| formula | symmetry | method | remark | result | measured |
|---|---|---|---|---|---|
| MgAgSb | Cmcm | r²SCAN | - | calculated band gap 0.00 eV | MgAgSb (I-4c2): band gap 0.16 eV (estimate from experiment) |
| Sr$_{2}$BiFeO$_{6}$ | R3 | r2SCAN+U | the magnetic order is undecided | magnetic moment per atom 0.40 μ_B/atom | - |
| CaV2O5 | Cmcm | r2SCAN+rVV10 | - | ρ$_{calc}$ 3.24 g/cm³; decomposition energy ΔE$_{d}$ (compound minus competing phases) 85 meV per atom; cohesive energy 6.16 eV atom⁻¹ | - |
| CuPt3O6 | Cmmm | r2SCAN+rVV10 | - | enthalpy of formation -0.69 eV atom⁻¹ | - |
| Mg3GeS4 | Cmmm | HSE | - | calculated smallest direct gap 2.80 eV | - |
| Li$_{4}$ScMgBi$_{3}$ | C222$_{1}$ | r2SCAN+rVV10 | - | calculated band gap 1.34 eV | - |
| CsCoO$_{2}$ | Fdd2 | r2SCAN+U | - | maximum local magnetic moment 2.70 Bohr magnetons; μ$_{0M}$ 0.00 T; energy of the lowest non-ferromagnetic order relative to the ferromagnetic state -292.7 meV per magnetic atom | CsCoO2 (Cmce): ordered moment 2.628 μB (for Co, 300 K, neutron powder diffraction) |
| AgAsSe$_{2}$ | P2$_{1}$/c | HSE | - | calculated smallest direct gap 1.93 eV | AgAsSe2 (rocksalt (B1), Fm-3m): band gap 0.9 eV |
| ScCmO$_{3}$ | Pnma | r²SCAN | - | ρ$_{calc}$ 8.80 g/cm³; decomposition energy ΔE$_{d}$ (compound minus competing phases) -25 meV per atom; cohesive energy 6.98 eV atom⁻¹ | - |
| CsBe$_{2}$F$_{5}$ | P321 | GGA-PBE | - | ρ$_{calc}$ 2.96 g/cm³; decomposition energy ΔE$_{d}$ (compound minus competing phases) -15 meV per atom; cohesive energy 4.95 eV atom⁻¹ | - |
| ZnGaAsTe | R3m | r2SCAN+rVV10 | - | magnetic moment per atom 0.00 μ_B/atom | - |
| CsAu$_{2}$As | Fd-3m | r²SCAN | - | enthalpy of formation -0.36 eV atom⁻¹ | - |